Calculated properties

Crystal; Symmetry; Case; Method; Remark; Result; experimental value
rhombohedral Ga2SeS; R3m; atomically thin sheet, 1L; PBE+D3(BJ); -; "mean distance to the nearest neighbour 2.410 Å; height between the outermost atoms 4.726 Å; lattice constant a 3.679 Å"; -
monoclinic hafnium tin oxide (HfSnO4); P21/c; (010) slab, 7.2 Å thick film; DFT (PBEsol); -; surface energy 1.4 J/m²; -
monoclinic VBrCl; Cm; -; r²SCAN+D3(BJ); -; "theoretical widest gap near the Fermi level 2.258 eV; theoretical gap between filled and empty levels 2.258 eV"; -
rhombohedral CdPbSeTe; R3m; substitutional Sb impurity at the Te site (Sb(Te)), site fraction 1/7; PET-OMAD-S (machine-learned potential); -; substitution energy 1.1 eV; -
In2GaP3; P3m1; Ge substituting for P (next to 4 In), 16.7% Ge; WC; -; theoretical gap between filled and empty levels 0.000 eV; -
gallium phosphide (GaP); -; (110) slab, 11.5 Å thick film; HSE06@PBE; -; ionization potential 5.7 eV; ionisation energy 6.01 eV ((110) face)
cubic rubidium molybdenum sulfide (Rb4MoS4); P-43m; -; PET-OMat-S (machine-learned potential); -; bulk modulus 13 GPa; -
Ta2O5; Cmmm; (110) surface, 7.4 Å film; HSE06@PBE; -; theoretical smallest direct gap 4.904 eV; bulk Ta2O5 (Amm2): band gap 4.0 eV (powder, diffuse reflectance)
trigonal Mg-Y-Ag compound MgYAg; P31m; neutral Ag-on-Y antisite (Ag(Y)), 27-atom host supercell; r²SCAN+D3(BJ)-ATM; -; density of states within about 0.4 eV of the Fermi level 0.746 states/eV per atom; -
monoclinic GaAlIn2Sc2N6; Pm; -; DFT (PBE); -; "mean distance from Ga to its 6 nearest neighbours 2.192 Å; mean distance from Al to its 6 nearest neighbours 2.148 Å"; -
tetragonal GeTiO4(100); P-421m; 9.1 Å thick film; DFT (PBE); -; theoretical smallest direct gap 2.105 eV; -
orthorhombic calcium strontium zirconium oxide (CaSrZr2O6); Amm2; -; mBJ; doubtful; hole mass (harmonic mean over directions) 1.957 m_e; -